Calculated properties

We ran vdW-DF-cx on α-Zn2BaAs2 and found that its volume is 23 A^3/atom. In experiments on it, the volume is 23.19 Å³/atom (diffraction).
We ran LAK on B2 IrY [No. 221] and found that its volume is 21 A^3/atom. Experimentally, it has a volume of 19.65 Å³/atom (diffraction).
We ran HSE06 on AlCr2C MAX phase and found that its volume is 12 A^3/atom.
We ran r2SCAN+D3 on Cd2EuP2 [No. 164] and found that its volume is 23 A^3/atom.
When CuGd2O4 [No. 139] is calculated with r2SCAN+D4, the volume is 13 A^3/atom. In experiments on it, the volume is 12.85 Å³/atom (diffraction).
We ran rVV10 on LaCuOTe [P4/nmm] and found that its volume is 21 A^3/atom.
We ran HSE06 on hexagonal La2O3 [No. 164] and found that its volume is 16 A^3/atom. Experiment gives La2O3 (Ia-3) a volume of 18.62 Å³/atom (diffraction).
When phenakite-type MoLi2O4 is calculated with RPBE, the volume is 15 A^3/atom. In experiments on it, the volume is 13.49 Å³/atom (150 K, diffraction).
We ran optB88-vdW on hcp Tb [No. 194] and found that its volume is 31 A^3/atom. Experimentally, it has a volume of 32.13 Å³/atom (diffraction).
When monoclinic WO2 [P21/c] is calculated with revTPSS, the volume is 11 A^3/atom. In the lab, it shows a volume of 11.09 Å³/atom (diffraction).
When B1 LaTe is calculated with LAK, the volume is 36 A^3/atom. As measured, it has a volume of 33.11 Å³/atom (diffraction).
When double perovskite WCa3O6 is calculated with PBE0, the volume is 13 A^3/atom. As measured, WCa3O6 (P21/c) has a volume of 12.91 Å³/atom (diffraction).